chalcopyrite AgInSe2 (space group I-42d)
functional: PBE
volume per atom: 29.0 Å³/atom
expt.: volume 27.27 Å³/atom (diffraction)

Sn2NF4Br (space group Pmmm, No. 47)
functional: PET-MAD-S 1.6 (machine-learned potential)
volume per atom: 21.1 Å³/atom

CdSn2Te3 (space group P-3m1, No. 164)
functional: r2SCAN
volume per atom: 30.9 Å³/atom

ordered In0.5Ga0.25Al0.25As (space group Pmm2, No. 25), biaxial ε∥ = +1.2%, (010) plane
functional: PBEsol
volume per atom: 25.8 Å³/atom

CoNi4Si10 (space group I4/mmm, No. 139), biaxial ε∥ = -0.5%, (001) plane
functional: PBE
volume per atom: 13.2 Å³/atom

ordered GaP0.5As0.5 (space group P3m1, No. 156)
functional: GFN1-xTB (tight binding)
volume per atom: 23.2 Å³/atom

Mo3InSe3 (space group P63/m, No. 176), uniaxially strained by -1.5% along [11-20]
functional: PET-OMat-S (machine-learned potential)
volume per atom: 22.8 Å³/atom

TiO2 (space group Pnma, No. 62)
functional: PBEsol
volume per atom: 16.5 Å³/atom
expt.: TiO2 (P42/mnm): volume 10.40 Å³/atom (diffraction)

stannite-type Cu2HgSnSe4
functional: PET-OMat-S (machine-learned potential)
volume per atom: 25.5 Å³/atom
expt.: volume 24.25 Å³/atom (diffraction)

Pr2CN2O2 (space group P-3m1, No. 164)
functional: SevenNet-0 (machine-learned potential)
volume per atom: 16.3 Å³/atom

PHF2 (space group P212121, No. 19), biaxial ε∥ = +1%, (001) plane
functional: PET-MAD-S 1.6+D3(BJ) (machine-learned potential)
volume per atom: 13.3 Å³/atom

Ti7Ru3Al4 (space group P4mm, No. 99)
functional: PBE
volume per atom: 15.7 Å³/atom